Calculated properties

Experiment gives Ta (P-421m) a volume of 18.41 Å³/atom (diffraction). With DFT (LDA), we obtain for tantalum (Ta) (space group Fm-3m) a mean atomic volume of 18 Å^3/atom. With PW91, we obtain for Fe<sub>2</sub>CoNi (space group P4/mmm) (biaxially strained by +1% in the (001) plane, cell otherwise fixed) (remark: doubtful) an average in-plane stress (σ<sub>xx</sub> + σ<sub>yy</sub>)/2 (tensile > 0) of 3.119 GPa. With PET-OMat-S (machine-learned potential), we obtain for TaNbVN<sub>3</sub> (space group P-6m2) (P-6m2 ordered phase, 14% dissimilar pairs) a polycrystalline shear modulus in the Voigt-Reuss-Hill approximation of 211.8 GPa, a Hill-averaged Young's modulus of 520.4 GPa, a highest phonon frequency at q = 0 for the cell used in the calculation of 644.1 cm⁻¹, a total-energy difference E − E(ordered P3m1) of 0.923 meV/atom, a Poisson's ratio ν<sub>H</sub> in the Hill approximation of 0.229 and a longitudinal wave speed c<sub>L</sub> in a polycrystal of 7.806 km s⁻¹. Calculations on ordered NbAs<sub>0.5</sub>P<sub>1.5</sub> (space group Cm) (under uniaxial strain of -0.75% in the [001] direction) with DFT-PBEsol yield an energy difference ΔE with respect to the unstrained lattice of 0.746 meV/atom and a uniaxial stress (tension positive) of -1.830 GPa. With DFT (LDA), we obtain for CuGaSi (space group P4/nmm) (-4.5% (001) biaxial strain) a mean atomic volume of 15 Å^3/atom. With DFT-PBE, we obtain for IrPt<sub>3</sub>Ge<sub>2</sub>Si<sub>2</sub> (space group Pm) (+3% (001) biaxial strain) a DOS near E<sub>F</sub> (about ±0.2 eV) of 0.287 states/eV per atom, an energy difference ΔE with respect to the unstrained lattice of 22.30 meV/atom and an average in-plane stress (σ<sub>xx</sub> + σ<sub>yy</sub>)/2 (tensile > 0) of 7.219 GPa. With DFT-PBEsol, we obtain for CdHgZnSe<sub>3</sub> (space group C222<sub>1</sub>) a mass per unit volume of 6.449 g cm⁻³, an average nearest-neighbor distance of 2.550 Å, an a-axis lattice constant of 5.923 Å, a b of 18.05 Å and a cell parameter along the c axis of 5.927 Å. Calculations on MgCu<sub>2</sub>O<sub>3</sub> (space group P4mm) with r2SCAN+rVV10 (remark: doubtful) yield a DOS near E<sub>F</sub> (about ±0.4 eV) of 0.292 states/eV per atom. Calculations on PbZnHgTe<sub>3</sub> (space group Imm2) with DFT-PBEsol yield a mean atomic volume of 36 Å^3/atom. With DFT-PBEsol, we obtain for ordered Rb<sub>0.5</sub>Li<sub>0.5</sub>F (space group C2/c) (under uniaxial strain of +1% in the [100] direction) a distance from lithium to the furthest atom in its first coordination sphere of 1.880 Å and a ⟨ε<sub>⊥</sub>⟩ of -0.264 %. Experimentally, unstrained CoFe (Pm-3m) has a volume of 11.66 Å³/atom (diffraction). With SevenNet-l3i5 (machine-learned potential), we obtain for CoFe (space group Cmmm) (under uniaxial strain of +1.5% in the [001] direction) a mean atomic volume of 11 Å^3/atom. Calculations on Cs<sub>4</sub>NiAs<sub>2</sub>Cl<sub>12</sub> (space group R-3m) with SevenNet-0 (machine-learned potential) yield a softest optical mode frequency at q = 0 (negative if unstable) of 24.09 cm⁻¹. Calculations on Cs2TlInF6 (space group Fm-3m) with DFT (LDA) yield a calculated minimum direct energy gap of 4.345 eV. In the lab, unstrained WP2 (Cmc21) shows a volume of 14.64 Å³/atom (diffraction). Calculations on tungsten diphosphide (WP<sub>2</sub>) (space group Cmc2<sub>1</sub>) (under uniaxial strain of +2.4% in the [100] direction) with DFT (LDA) yield a mean atomic volume of 14 Å^3/atom. With LDA (VWN), we obtain for SiO2 (space group I41/amd) (at 1.5 GPa) (remark: doubtful: it includes the strain energy of another functional's geometry) an enthalpy relative to the Fd-3m phase of -17.93 meV/atom. With DFT-PBEsol, we obtain for RbNa<sub>5</sub>S<sub>6</sub> (space group Amm2) (biaxially strained by +3% in the (010) plane, cell otherwise fixed) an electron band mass of 0.38 m_0. Calculations on Cd<sub>3</sub>F<sub>2</sub>Br<sub>4</sub> (space group I4/mmm) (+0.8% (001) biaxial strain) with DFT-PBEsol yield a strain component in the direction normal to (001) of -0.195 %. With DFT-PBEsol, we obtain for ordered ZnS<sub>0.6</sub>Se<sub>0.4</sub> (space group R3m) a formation energy of -0.7 eV/atom. In the lab, NbN (Fm-3m) shows a bulk modulus of 319 GPa (on a polycrystal). Calculations on NbN (space group Fm-3m) with DFT-PBE yield an incompressibility of 309 GPa. Calculations on Sc<sub>2</sub>ReO<sub>5</sub> (space group P4/n) with r2SCAN+D3(BJ) yield a softest optical mode frequency at q = 0 (negative if unstable) of -37.89 cm⁻¹. Calculations on Mn<sub>6</sub>NiGe<sub>4</sub> (space group R-3m) with DFT-PBE yield a calculated E<sub>g</sub> sampled on the k-grid (possibly larger than the full-zone gap, set to 0 when less than 0.1 eV) of 0.00 eV. Calculations on Sr<sub>2</sub>ZrRuO<sub>6</sub> (space group C2/m) with DFT-PBE yield a mean atomic volume of 13 Å^3/atom. With DFT-PBEsol, we obtain for Ta2W3 (space group Fmmm) (-2% uniaxial strain along [100]) a distance from tantalum to the furthest atom in its first coordination sphere of 3.322 Å and a ⟨ε<sub>⊥</sub>⟩ of 0.617 %. Calculations on PtCu<sub>6</sub> (space group R-3m) with EAM (force field) yield an incompressibility of 138 GPa.